Computed values

formula	space group	case	functional	remark	result	experiment
ZnSnSeO$_6$	P312, No. 149	using the CdSnSeO$_6$ cell parameters	LDA	doubtful	⟨ε$_∞$⟩ 4.900; static refractive index n(0) averaged over directions 2.214	-
Cd$_3$Zn$_4$Se$_7$	R3, No. 146	-	HSE06	-	computed E$_g$ 1.9 eV	-
MnBeGeSiAs$_4$	I-4, No. 82	-	PBEsol	-	V/N 21 Å3/atom	-
B$_5$N$_4$As	I-4m2, No. 119	-	SOGGA	-	computed E$_g$ 0.0 eV	-
MgHfSiO5	Cc	-	r²SCAN	without LO-TO splitting	highest optical phonon frequency at Γ 997 cm-1	-
L21 MnCo$_2$Si	-	+4.5% biaxial strain parallel to (110)	SCAN	-	magnetic moment per atom 1.3 μB/atom	unstrained MnCo2Si (L2_1 full Heusler, Fm-3m): saturation moment per atom 1.268 μB (4 K, neutron diffraction)
ZrWMo$_2$Si$_8$	P4/mmm, No. 123	-	PBEsol	-	electron-phonon resistivity at 300 K 24 micro-ohm cm	-
RbAg$_2$AuS$_2$	C2/m, No. 12	-	PET-OMat-S (machine-learned potential)	-	E$_f$ -0.5 eV atom⁻¹	-